Calculated properties

r²SCAN+D4 gives K2NiF4-type calcium orthosilicate in I4/mmm, tetragonal (remark: without LO-TO splitting) a highest phonon wavenumber at q = 0 (without LO–TO splitting) of 752 cm-1.
PET-OMAD-S (machine-learned potential) predicts that Nb8Ni3Ru in C2/m, monoclinic ((001)-plane biaxial strain: -3%, cell clamped out of plane) (remark: without LO-TO splitting) has a highest phonon wavenumber at q = 0 (without LO–TO splitting) of 277 cm-1.
DFT-PBEsol gives B8P3As4Sb in Pm, monoclinic (remark: without LO-TO splitting) a highest phonon wavenumber at q = 0 (without LO–TO splitting) of 796 cm-1.
DFT-r2SCAN predicts that LaAgOSe in P4/nmm (+2% uniaxial strain along [001]) (remark: without LO-TO splitting) has a highest phonon wavenumber at q = 0 (without LO–TO splitting) of 439 cm-1.
DFT-PBEsol gives Ni2PdIn in P4/mmm (remark: without LO-TO splitting) a highest phonon wavenumber at q = 0 (without LO–TO splitting) of 243 cm-1.
DFT-PBEsol predicts that inverse perovskite Ca3SnO ((111) plane strained biaxially by +1.5%) (remark: without LO-TO splitting) has a highest phonon wavenumber at q = 0 (without LO–TO splitting) of 284 cm-1.
DFT-PBEsol predicts that YCuTe2O8 in P-1, triclinic (remark: without LO-TO splitting) has a highest phonon wavenumber at q = 0 (without LO–TO splitting) of 685 cm-1.
DFT-r2SCAN predicts that LiK2BiCl6 in R3, rhombohedral (remark: without LO-TO splitting) has a highest phonon wavenumber at q = 0 (without LO–TO splitting) of 269 cm-1.
PET-OMAD-S+D3(BJ) (machine-learned potential) gives Ca2CdIBr5 in Cm, monoclinic (+2.4% strain along the [010] axis, no transverse cell relaxation) (remark: without LO-TO splitting) a highest phonon wavenumber at q = 0 (without LO–TO splitting) of 234 cm-1.
DFT-HSE06 gives Al3Ni2 in Cmmm, orthorhombic (remark: without LO-TO splitting) a highest phonon wavenumber at q = 0 (without LO–TO splitting) of 372 cm-1.
DFT-PBEsol gives MgNbZn2 in Fm-3m, cubic (remark: without LO-TO splitting) a highest phonon wavenumber at q = 0 (without LO–TO splitting) of 268 cm-1.
HSE06+D3 gives LaHBrI in R3m, rhombohedral (in the LaFBrI lattice) (remark: without LO-TO splitting) a highest phonon wavenumber at q = 0 (without LO–TO splitting) of 860 cm-1.
DFT-r2SCAN predicts that ZrTi3Si4 in Cm, monoclinic (remark: without LO-TO splitting) has a highest phonon wavenumber at q = 0 (without LO–TO splitting) of 468 cm-1.
HSE06+D3 gives Sn3H12GaN in R3m, rhombohedral (remark: without LO-TO splitting) a highest phonon wavenumber at q = 0 (without LO–TO splitting) of 1989 cm-1.
HSE06+D3 predicts that LaFBr2 in P63/mmc (on the lattice of LaFI2) (remark: without LO-TO splitting) has a highest phonon wavenumber at q = 0 (without LO–TO splitting) of 266 cm-1.
HISS gives Cu2InAuSn2 in P-4m2, tetragonal (remark: without LO-TO splitting) a highest phonon wavenumber at q = 0 (without LO–TO splitting) of 184 cm-1.
DFT-PBEsol gives EuIrCuZn in R3m, rhombohedral (remark: without LO-TO splitting) a highest phonon wavenumber at q = 0 (without LO–TO splitting) of 246 cm-1.
DFT-HSE06 predicts that Cd4S3Te in Cm (-1% uniaxial strain along [100]) (remark: without LO-TO splitting) has a highest phonon wavenumber at q = 0 (without LO–TO splitting) of 280 cm-1.
HSE12s gives HfTaW2Si2 in Fmm2 (remark: without LO-TO splitting) a highest phonon wavenumber at q = 0 (without LO–TO splitting) of 468 cm-1.
DFT-PBEsol gives zinc metatitanate (ZnTiO3) in Cmc21, orthorhombic (uniaxial strain ε = +3% along [010]) (remark: without LO-TO splitting) a highest phonon wavenumber at q = 0 (without LO–TO splitting) of 752 cm-1.
DFT-HSE06 predicts that IrPdCuGa in F-43m, cubic ((001) plane strained biaxially by -1%) (remark: without LO-TO splitting) has a highest phonon wavenumber at q = 0 (without LO–TO splitting) of 221 cm-1.
DFT-PBEsol predicts that YMoGe in P4/nmm, tetragonal (remark: without LO-TO splitting) has a highest phonon wavenumber at q = 0 (without LO–TO splitting) of 254 cm-1.
MACE-MPA-0 (machine-learned potential) gives Mg2Sc2Ni in I4/mmm, tetragonal ((001) plane strained biaxially by +2%) (remark: without LO-TO splitting) a highest phonon wavenumber at q = 0 (without LO–TO splitting) of 243 cm-1.
DFT-PBEsol predicts that inverse perovskite La3InO (remark: without LO-TO splitting) has a highest phonon wavenumber at q = 0 (without LO–TO splitting) of 354 cm-1.
DFT-r2SCAN predicts that GaAl2N3 in Imm2, orthorhombic (remark: without LO-TO splitting) has a highest phonon wavenumber at q = 0 (without LO–TO splitting) of 729 cm-1.
CHGNet 0.3.0 (machine-learned potential) predicts that GaAsSiO in P4/nmm (on the lattice of CrAsSiO) (remark: doubtful: it relaxed to a cell whose proportions differ from the given one's by over 8%; without LO-TO splitting) has a highest phonon wavenumber at q = 0 (without LO–TO splitting) of 282 cm-1.
PET-OMAD-S (machine-learned potential) gives BiGaF6 in R-3 (remark: without LO-TO splitting) a highest phonon wavenumber at q = 0 (without LO–TO splitting) of 575 cm-1.
DFT-HSE06 predicts that La2InAl in P4/mmm, tetragonal (remark: without LO-TO splitting) has a highest phonon wavenumber at q = 0 (without LO–TO splitting) of 195 cm-1.
DFT-HSE06 gives Ag3As11 in Cm (-1% biaxial strain in the (001) plane) (remark: without LO-TO splitting) a highest phonon wavenumber at q = 0 (without LO–TO splitting) of 284 cm-1.
DFT-HSE06 gives K4PdP2S8 in P-1 (remark: without LO-TO splitting) a highest phonon wavenumber at q = 0 (without LO–TO splitting) of 607 cm-1.
vdW-DF3-opt2 predicts that germanium(II) selenide (GeSe) in R-3m, rhombohedral (remark: without LO-TO splitting) has a highest phonon wavenumber at q = 0 (without LO–TO splitting) of 247 cm-1. Measurements on GeSe (gamma, hexagonal layered, P63mc) find a highest zone-centre phonon of 269 cm⁻¹ (Raman spectroscopy).
DFT-HSE06 gives Nb2WMo in Fm-3m, cubic (remark: without LO-TO splitting) a highest phonon wavenumber at q = 0 (without LO–TO splitting) of 252 cm-1.